YScN₂ (P4/mmm) was studied in WC (remark: without LO-TO splitting), where its highest phonon wavenumber at q = 0 (without LO–TO splitting) equals 526 1/cm.

SrCa₂Ni₃O₆ (Cmmm) was studied in MACE-MPA-0 (machine-learned potential) (remark: without LO-TO splitting), where its highest phonon wavenumber at q = 0 (without LO–TO splitting) equals 416 1/cm.

Measurements on InN (F-43m) find a highest zone-centre phonon of 457 cm⁻¹ (film, Raman scattering). wurtzite InN (P63mc) was studied in DFT (PBE) (remark: without LO-TO splitting), where its highest phonon wavenumber at q = 0 (without LO–TO splitting) equals 540 1/cm.

Pb₂ZrRuO₆ (I4mm) was studied in MACE-MPA-0 (machine-learned potential) (remark: without LO-TO splitting), where its highest phonon wavenumber at q = 0 (without LO–TO splitting) equals 742 1/cm.

Within DFT (PBEsol), zircon-type ScPO4 (I41/amd) (+1.5% uniaxial strain along [110], other dimensions held) (remark: without LO-TO splitting) is found to have a highest phonon wavenumber at q = 0 (without LO–TO splitting) of 1043 1/cm.

MoRuSi (F4̄3m) (lattice fixed to that of MoCoSi) was studied in optB88-vdW (remark: without LO-TO splitting), where its highest phonon wavenumber at q = 0 (without LO–TO splitting) equals 383 1/cm.

Within DFT (PBEsol), MgZnO₂ (R3̄m) (under biaxial strain of +1.2% in the (0001) plane) (remark: without LO-TO splitting) is found to have a highest phonon wavenumber at q = 0 (without LO–TO splitting) of 524 1/cm.

Within DFT (PBE), Sc3In2N5 (I4/mmm) (+1.5% biaxial strain in the (001) plane, other dimensions held) (remark: without LO-TO splitting) is found to have a highest phonon wavenumber at q = 0 (without LO–TO splitting) of 601 1/cm.

AgAuTe (Cmcm) (-4.5% uniaxial strain along [001]) was studied in DFT (PBEsol) (remark: without LO-TO splitting), where its highest phonon wavenumber at q = 0 (without LO–TO splitting) equals 189 1/cm.

Within DFT (PBE), vacancy-ordered double perovskite Cs₂PbCl₆ (remark: without LO-TO splitting) is found to have a highest phonon wavenumber at q = 0 (without LO–TO splitting) of 249 1/cm.

VCoSi (F4̄3m) (uniaxial strain ε = +3% along [001]) was studied in DFT (PBE) (remark: without LO-TO splitting), where its highest phonon wavenumber at q = 0 (without LO–TO splitting) equals 358 1/cm.

Within r2SCAN meta-GGA, BiCrO₃ (R32) (remark: without LO-TO splitting) is found to have a highest phonon wavenumber at q = 0 (without LO–TO splitting) of 618 1/cm.

Within SevenNet-0 (machine-learned potential), Cu₂ScAlO₄ (P2/m) (remark: without LO-TO splitting) is found to have a highest phonon wavenumber at q = 0 (without LO–TO splitting) of 683 1/cm.

Within r2SCAN meta-GGA, InAl₂P₃ (P3m1) (remark: without LO-TO splitting) is found to have a highest phonon wavenumber at q = 0 (without LO–TO splitting) of 444 1/cm.

TiS₂ (P3̄m1) (lattice fixed to that of TiSe₂) was studied in rev-vdW-DF2 (remark: without LO-TO splitting), where its highest phonon wavenumber at q = 0 (without LO–TO splitting) equals 326 1/cm.

Within DFT (PBEsol), Mg₂SnTe₃ (Immm) (remark: without LO-TO splitting) is found to have a highest phonon wavenumber at q = 0 (without LO–TO splitting) of 205 1/cm.